DFT results

| crystal | space group | system | theory | net magnetization [μB per atom] | experiment |
|---|---|---|---|---|---|
| BaCrSb2 | I4/mmm | +1.2% strain applied along the [100] axis | PBE | 0.0 | - |
| Ni2SiO4 spinel | - | AFM stacking of FM (001) layers | PBE+U | 0.0 | - |
| CoPd2Ni | P3m1 | - | PBEsol | 0.8 | - |
| Fe4ZnB4Si | Cmmm | AFM stacking of FM (001) layers | PBEsol | 0.0 | - |
| Fe5Co3Ni2 | Cmmm | (001) in-plane biaxial strain of -1% | PBE | 1.9 | - |
| FeNi2 | I4/mmm | - | LDA | 1.2 | FeNi2 (alloy, Fm-3m): saturation moment per atom = 1.444 μB (2 K, SQUID) |
| WV3Se7Te | P3m1 | - | PBE+D3(BJ) | 0.2 | - |
| ordered W0.5Mo0.5Co3 | P-6m2 | at p = 5 GPa | r²SCAN | 0.4 | - |
| NiRhCo2 | P3m1 | - | vdW-DF-cx | 1.1 | - |
| Ba3Cr2WO9 | P63/mmc | - | r²SCAN | 0.0 | - |
| GeCrTe3 | - | sheet, +0.8% in-plane biaxial strain | LDA | 0.6 | - |
| Co2AgF6 | P42/mnm | - | r²SCAN | 0.8 | - |